Computed values

* TeMoN3F3 (space group Cm): MS2 (remark: doubtful) hole mass (harmonic mean over directions) 0.369 m_e
* Sc2InAlN4 (space group Cmmm), -2% uniaxial strain along [100]: LAK hole mass (harmonic mean over directions) 0.385 m_e, energy relative to the unstrained cell 5.859 meV/atom, uniaxial stress, positive in tension -8.445 GPa
* Cd2InAl3O8 (space group Cm), +3% (001) biaxial strain: GGA-PBE hole mass (harmonic mean over directions) 2.486 m_e
* Mg2ZnO3 (space group P-3m1), -1% (11-20) biaxial strain: PBEsol+D3 hole mass (harmonic mean over directions) 1.071 m_e
* W3MoS2Se6 (space group P3m1), under uniaxial strain of +1.2% in the [11-20] direction: PBE+D3(BJ) hole mass (harmonic mean over directions) 0.956 m_e, energy relative to the unstrained cell 1.553 meV/atom, uniaxial stress, positive in tension 2.290 GPa
* In2AlGaN4 (space group P3m1), under uniaxial strain of +1.6% in the [11-20] direction: GGA-PBEsol hole mass (harmonic mean over directions) 0.258 m_e, energy relative to the unstrained cell 1.971 meV/atom, uniaxial stress, positive in tension 3.080 GPa
* AlB3P4 (space group Amm2): r²SCAN hole mass (harmonic mean over directions) 0.488 m_e
* HfGeSi2O8 (space group I-4m2): GGA-PBEsol hole mass (harmonic mean over directions) 1.958 m_e
* lonsdaleite (carbon), +1.6% biaxial strain parallel to (0001), zero out-of-plane strain: non-SCC DFTB (tight binding) hole mass (harmonic mean over directions) 0.586 m_e, energy relative to the unstrained cell 12.10 meV/atom, mean in-plane stress, positive in tension 20.39 GPa; vs experiment: unstrained C (diamond, Fd-3m): hole mass = 0.75 m_e (298 K)
* ZnSnO3 (zinc metastannate) (space group Pnma): PBE+D3 (remark: doubtful) hole mass (harmonic mean over directions) 1.027 m_e
* CdInAlO4 (space group R3m), under uniaxial strain of +2% in the [0001] direction: PBE+D3 (remark: doubtful: the differences between the cells may be largely numerical noise or rounding) hole mass (harmonic mean over directions) 2.791 m_e
* InGa5Te6 (space group Cm): r2SCAN+D3(BJ) hole mass (harmonic mean over directions) 0.224 m_e
* Sn3SiC4 (space group P-43m), +1.6% biaxial strain in the (001) plane: GGA-PBEsol hole mass (harmonic mean over directions) 0.497 m_e
* Sc5GaN6 (space group C2/m): GGA-PBE hole mass (harmonic mean over directions) 0.438 m_e
* Zn2Cd4SeTe5 (space group Pmm2), +2.4% biaxial strain parallel to (010), zero out-of-plane strain: DFT-LDA hole mass (harmonic mean over directions) 0.087 m_e
* CaCdBe6S8 (space group P-42m): r²SCAN hole mass (harmonic mean over directions) 0.967 m_e
* alpha-SnSe (space group Pnma), +2.25% uniaxial strain along [010]: rev-vdW-DF2 (remark: doubtful) hole mass (harmonic mean over directions) 0.260 m_e; vs experiment: unstrained SnSe (Pnma): hole mass = 0.35 m_e (photoemission)
* LaYSc2O6 (space group P-3m1), +2% (10-10) biaxial strain: DFT-LDA hole mass (harmonic mean over directions) 1.496 m_e
* moissanite-6H (silicon carbide), +1.5% (0001) biaxial strain: GFN1-xTB (tight binding) hole mass (harmonic mean over directions) 0.764 m_e, energy relative to the unstrained cell 7.586 meV/atom, mean in-plane stress, positive in tension 7.006 GPa; vs experiment: unstrained SiC (6H, P63mc): hole mass = 1 m_e (single overall value)
* LaYGa2O6 (space group R32): GGA-PBE (remark: doubtful) hole mass (harmonic mean over directions) 1.691 m_e
* Ag3VO4 (silver orthovanadate) (space group C2/c), -1.5% (001) biaxial strain: GGA-PBE hole mass (harmonic mean over directions) 1.248 m_e, energy relative to the unstrained cell 1.222 meV/atom, mean in-plane stress, positive in tension -0.872 GPa
* CaF2 (calcium fluoride) (space group Fm-3m): revPBE hole mass (harmonic mean over directions) 2.131 m_e
* Ca2TiSiO6 (space group P4/mmm): GGA-PBEsol (remark: doubtful) hole mass (harmonic mean over directions) 1.058 m_e
* Bi3ScO6 (space group P3m1): GGA-PBE hole mass (harmonic mean over directions) 0.622 m_e
* high tridymite (silicon dioxide), under uniaxial strain of -1.2% in the [11-20] direction: r²SCAN (remark: doubtful) hole mass (harmonic mean over directions) 1.449 m_e
* Na2La2Si3O10 (space group I4/mmm): r2SCAN+D3(BJ) hole mass (harmonic mean over directions) 1.282 m_e
* W2SSe3 (space group P3m1), under uniaxial strain of -1.5% in the [1-100] direction: GFN1-xTB (tight binding) (remark: doubtful) hole mass (harmonic mean over directions) 0.808 m_e
* LaHfNO2 (space group Pmma), pressure: 6 GPa: GGA-PBEsol hole mass (harmonic mean over directions) 0.570 m_e
* WMoS4 (space group R3m), -1.5% uniaxial strain along [1-100]: GFN1-xTB (tight binding) (remark: doubtful: it relaxed to a cell whose proportions differ from the given one's by over 8%) hole mass (harmonic mean over directions) 0.687 m_e, energy relative to the unstrained cell 2.147 meV/atom, uniaxial stress, positive in tension -2.673 GPa
* Mo2S3Te, sheet, +3% biaxial strain in its plane: GLLB-SC hole mass (harmonic mean over directions) 1.832 m_e
* Cr2Br5 (space group C2/c): r²SCAN (remark: doubtful) hole mass (harmonic mean over directions) 1.809 m_e
* ScAlN2 (space group P3m1): GGA-PBE (remark: doubtful) hole mass (harmonic mean over directions) 4.707 m_e